Crystal	Symmetry	Case	Method	Remark	Result	experiment
rhombohedral CuNO3	R-3c, No. 167	Si_N, 1 of 8 replaced	DFT-r2SCAN	-	ΔE_sub -6.63 eV	-
ZrSnS2Se2	P-1	Ga substituting for Sn, 1 in 4	rev-vdW-DF2	doubtful: it includes the strain energy of another functional's geometry	ΔE_sub 0.07 eV	-
tetragonal AgMgSc4	P4/mmm, No. 123	-	DFT-r2SCAN	-	formation energy -0.08 eV atom⁻¹	-
MnNi2	-	(001)-oriented film, slab thickness ca. 11 Å, Miller indices {100} in the underlying cubic lattice, Co substitution at the outermost Mn positions	DFT-HSE06	-	E_vac − E_F 4.37 eV	-
gunningite (H2O5SZn)	-	-	DD-PBE0	-	computed maximum bandgap in the neighbourhood of the Fermi energy 8.773 eV; computed HOMO-LUMO gap 8.773 eV	-
monoclinic Al8AuCaCu3	C2/m, No. 12	-	MACE-MPA-0 (machine-learned potential)	-	Debye temperature from elastic constants 407.0 K	-
orthorhombic Pb2S3Sn	Imm2, No. 44	-	sX-LDA	-	computed lowest direct band-gap energy E_dir 0.207 eV	-
PdNi3N	C2/m	neutral Ni vacancy (site 1 of 3), 30-atom cell, from the pure elements	N12	doubtful: it includes the strain energy of another functional's geometry	energy of formation 1.26 eV	-
RuAg2S2F4	C2/m	-	DFT (LDA)	-	net magnetic moment μ 0.11 μ_B/atom	-
monoclinic CuGeO3(010) surface	P2_1/c, No. 14	13.5 Å thick film	DFT-r2SCAN	doubtful: two programs disagree under PBEsol	computed energy gap 0.80 eV	bulk CuGeO3 (Pmma): optical gap = 3.5 eV (roughly, at an unstated temperature, from the absorption edge)
tetragonal CoMnSn4(100) surface	I422, No. 97	12.9 Å thick film	DFT-PBEsol	-	specific surface energy 1.00 J m⁻²	-
tetragonal Hf2Ir2La	I4/mmm, No. 139	-	DFT-HSE06	-	computed energy gap 0.00 eV	-
MgAg2GeO4	I-4	-	DFT-r2SCAN	-	a-axis length 5.055 Å; c-axis length 8.597 Å	-
tetragonal F5NaORb2Zr	I4mm, No. 107	-	DFT-r2SCAN	-	a-axis length 6.123 Å; c-axis length 8.753 Å; mass per unit volume 4.009 g/cc; average nearest-neighbor distance 2.251 Å; shortest interatomic distance 1.858 Å	-
tetragonal Ga3Ti4V	I4/mmm, No. 139	Sn_Ga (8-fold site), 1 of 12 replaced	DFT-r2SCAN	-	a-axis length 4.386 Å; c-axis length 12.92 Å; average distance from the dopant site to its 8 nearest neighbors 2.779 Å; volumetric strain based on volume per atom 1.311 %	-
Sc6SeS5	C2/m	-	BEEF-vdW	-	N(E) within ~0.4 eV of E_F 0.547 states/eV per atom	-
tetragonal BaOSb2Sr3(100) surface	I4mm, No. 107	5.0 Å thick film	DFT-r2SCAN	-	computed energy gap 0.98 eV	-
orthorhombic GeLa3S2(010) surface	Immm, No. 71	8.9 Å thick film	r²SCAN+rVV10	-	specific surface energy 0.83 J m⁻²	-
tetragonal GeHg2Se4	I-4, No. 82	Ga_Hg (site 2 of 2), 1 of 10 replaced	DFT-r2SCAN	-	a-axis length 5.808 Å; c-axis length 11.30 Å; average distance from the dopant site to its 4 nearest neighbors 2.453 Å; volumetric strain based on volume per atom 0.069 %	-
VMo	Pmmn	(100) surface, 9.2 Å film	vdW-DF3-opt1	-	E_vac − E_F 4.36 eV	-
rhombohedral B2BaO7Sb2	R32, No. 155	Hg_B, 1 of 6 replaced	DFT-HSE06	-	ΔE_sub 7.70 eV	-
AsO3Sb	-	nanosheet	DFT-r2SCAN	-	conduction band minimum below the vacuum level 1.72 eV	-
orthorhombic Mg5SSe4(010) surface	Immm, No. 71	5.4 Å thick film	HLE17	-	conduction band minimum below the vacuum level 3.59 eV	-
chalcopyrite-type CuN2P	-	Pb_P, 1 of 8 replaced	DFT-r2SCAN	-	a-axis length 4.509 Å; c-axis length 7.953 Å; average distance from the dopant site to its 4 nearest neighbors 2.108 Å; volumetric strain based on volume per atom 5.627 %	-